DFT results

Formula  Space group  System  Functional  Calculated energy gap [eV]  measured
monoclinic Ge3S2I2  C2/m  2D sheet, 1-layer-thick film  hybrid DFT (HSE06)  1.69  -
tetragonal GaNi2V  I4/mmm  (100) surface, thickness t = 3.9 Å  hybrid DFT (HSE06)  0.00  -
orthorhombic TlLi2Cl3  Immm  (010) surface, thickness t = 7.7 Å  mBEEF  3.83  -
Co2ZnGe  P4/mmm  (110) surface, 10.0 Å film  optB86b-vdW  0.00  -
Y2Pt2In3  C2/m  (001) surface, 13.6 Å film  HISS  0.00  -
tetragonal Ni4Rh5  I4/mmm  (101) surface, thickness t = 9.9 Å  hybrid DFT (HSE06)  0.00  -
In5Sn  R32  (10-10) surface, 9.9 Å film  HSEsol  0.00  -
monoclinic LaCO  C2/m  (010) surface, thickness t = 7.9 Å  optB88-vdW  2.98  -
triclinic Ba2PN3  P-1  (001) surface, thickness t = 18.8 Å  HISS+SOC  3.19  -
orthorhombic ZnSrO2  Pna2_1  (100) surface, thickness t = 9.4 Å  optPBE-vdW  1.71  ZnSrO2 (Pnma): band gap = 3.95 eV (nanostructure, optical absorption edge)
orthorhombic NbTi2Ge6  C222  (001) surface, thickness t = 6.7 Å  hybrid DFT (HSE06)  0.00  -
monoclinic ScYO4  Cm  (010) surface, thickness t = 8.9 Å  hybrid DFT (HSE06)  3.91  -